We ran DFT (r2SCAN) on intermetallic HfCrRuAl in No. 216 ((111) in-plane biaxial strain of +0.8%) and found that its lattice parameter a is 6.303 angstrom, its crystal density is 9.510 g/cc, its average nearest-neighbor distance is 2.704 angstrom, its shortest Ru–neighbor distance in the first coordination shell is 2.700 angstrom, its largest Ru–ligand distance in the first coordination shell is 2.739 angstrom and its out-of-plane strain normal to (111) is -0.406 %.
When intermetallic TiOsFeAl in No. 216 ((001) in-plane biaxial strain of +3.6%) is calculated with hybrid DFT (HSE06), the calculated band-gap energy is 0.00 eV.
We ran r²SCAN+rVV10 on Pb2H2Cl4 in No. 14 and found that its conduction-band effective mass is 0.75 m0.
When intermetallic RePt6Zn in No. 123 is calculated with rMGGAC, the average DOS within approximately ±0.2 eV of the Fermi level is 0.701 states/eV per atom.
We ran SevenNet-0 (machine-learned potential) on intermetallic Zn2Ni12CuAg in No. 65 and found that its B0 is 179 GPa.
When FrNa2LiCu2P2 in No. 12 (under 4 GPa pressure) is calculated with DFT (PBEsol), the mean atomic volume is 20.0 Å³/atom.
We ran hybrid DFT (HSE06) on Ge3Si2C in No. 156 and found that its average DOS within approximately ±0.2 eV of the Fermi level is 0.061 states/eV per atom.
When intermetallic Ru8Ga in No. 139 (at the lattice parameters of Co8Ga) is calculated with GAM, the average DOS within approximately ±0.2 eV of the Fermi level is 0.722 states/eV per atom.
When Fe2Pt3Ni3 in Cm is calculated with DFT (r2SCAN), the calculated band-gap energy is 0.00 eV.
We ran DFT (r2SCAN) on rubidium lithium tungsten oxide (RbLiWO4) in No. 173 (at the lattice parameters of RbLiCrO4) and found that its B0 is 49 GPa.
We ran DFT (LDA) on hexagonal WC in P-6m2 (+3% uniaxial strain along [11-20], other dimensions held) and found that its average DOS within approximately ±0.2 eV of the Fermi level is 0.135 states/eV per atom.
We ran DFT (PBEsol) on intermetallic UGa3 in No. 123 (remark: not the ground state) and found that its mean atomic volume is 18.4 Å³/atom. Experimentally, UGa3 (Pm-3m) has a volume of 19.16 Å³/atom (diffraction).